DFT-r2SCAN run on Ta3C2S2 [No. 156] finished: average volume per atom = 14.8 Å³ per atom
r2SCAN+rVV10 run on CdAg2GeSe4 [No. 111] finished: average volume per atom = 26.0 Å³ per atom
r2SCAN+rVV10 run on Na2Ba4C12H7 [P3m1] finished: average volume per atom = 14.6 Å³ per atom
DFT-r2SCAN run on SnMg6O8 [No. 225] finished: average volume per atom = 10.4 Å³ per atom
DFT-r2SCAN run on Au17Ag9Ca [No. 44] finished: average volume per atom = 17.7 Å³ per atom
DFT-r2SCAN run on Be2Cu2Ni [No. 127] finished: average volume per atom = 9.7 Å³ per atom
DFT-r2SCAN run on Ca3Zn4Ga7 [Immm] finished: average volume per atom = 18.8 Å³ per atom
DFT-r2SCAN run on Zr4RbO2N3 [No. 164] finished: average volume per atom = 13.3 Å³ per atom
DFT-r2SCAN run on Hf2C [R-3m] finished: average volume per atom = 16.3 Å³ per atom
DFT-r2SCAN run on bismuth niobate (BiNbO4) [No. 13] finished: average volume per atom = 13.2 Å³ per atom; vs experiment: BiNbO4 (P-1): volume 13.55 Å³/atom (diffraction)
DFT-r2SCAN run on Zn3Pd9B [No. 14] finished: average volume per atom = 14.2 Å³ per atom
r2SCAN+rVV10 run on TaK2NCl4 [No. 99] finished: average volume per atom = 25.0 Å³ per atom
r2SCAN+rVV10 run on PuO2(SO4) [C2/m] finished: average volume per atom = 14.7 Å³ per atom
DFT-r2SCAN run on ScAlO3 [C2/m] finished: average volume per atom = 11.2 Å³ per atom; vs experiment: ScAlO3 (Pnma): volume 9.30 Å³/atom (diffraction)
r2SCAN+U run on titanium pyrophosphate (TiP2O7) [No. 205] finished: average volume per atom = 13.5 Å³ per atom
DFT-r2SCAN run on IrLaSi [No. 198] finished: average volume per atom = 22.0 Å³ per atom; vs experiment: volume 21.47 Å³/atom (diffraction)
DFT-r2SCAN run on Zr3TeO8 [No. 14] finished: average volume per atom = 12.5 Å³ per atom
DFT-r2SCAN run on copper bismuth oxide (Bi2CuO4) [No. 135] finished: average volume per atom = 16.8 Å³ per atom; vs experiment: Bi2CuO4 (P4/ncc): volume 14.96 Å³/atom (2 K, diffraction)
DFT-r2SCAN run on Zr2RhB5 [R-3m] finished: average volume per atom = 10.3 Å³ per atom
r2SCAN+rVV10 run on ZrMg2Te4 [No. 10] finished: average volume per atom = 28.7 Å³ per atom
DFT-r2SCAN run on OsCr7Pb8O32 [No. 1] finished: average volume per atom = 14.8 Å³ per atom
DFT-r2SCAN run on TaAl2CuN4 [No. 164] finished: average volume per atom = 11.4 Å³ per atom
DFT-r2SCAN run on TaCu2AgSe4 [No. 111] finished: average volume per atom = 24.9 Å³ per atom
DFT-r2SCAN run on TiGaScZnO6 [No. 10] finished: average volume per atom = 11.4 Å³ per atom
DFT-r2SCAN run on Ta2WSi2N6 [Cmcm] finished: average volume per atom = 9.7 Å³ per atom
r2SCAN+U run on AlTi3O8 [P-1] finished: average volume per atom = 11.1 Å³ per atom
HSEsol run on SiAs2O5 [No. 36] finished: average volume per atom = 16.6 Å³ per atom
r2SCAN+rVV10 run on SnCdAg2SeS3 [No. 8] finished: average volume per atom = 24.9 Å³ per atom
r2SCAN+rVV10 run on ZnCrB2O6 [No. 148] finished: average volume per atom = 8.7 Å³ per atom
r2SCAN+rVV10 run on SnCsSe2S [No. 2] finished: average volume per atom = 31.9 Å³ per atom
DFT-r2SCAN run on ZnBa3O4 [No. 220] finished: average volume per atom = 19.8 Å³ per atom
r2SCAN+rVV10 run on Nb4ScSe8 [No. 194] finished: average volume per atom = 21.6 Å³ per atom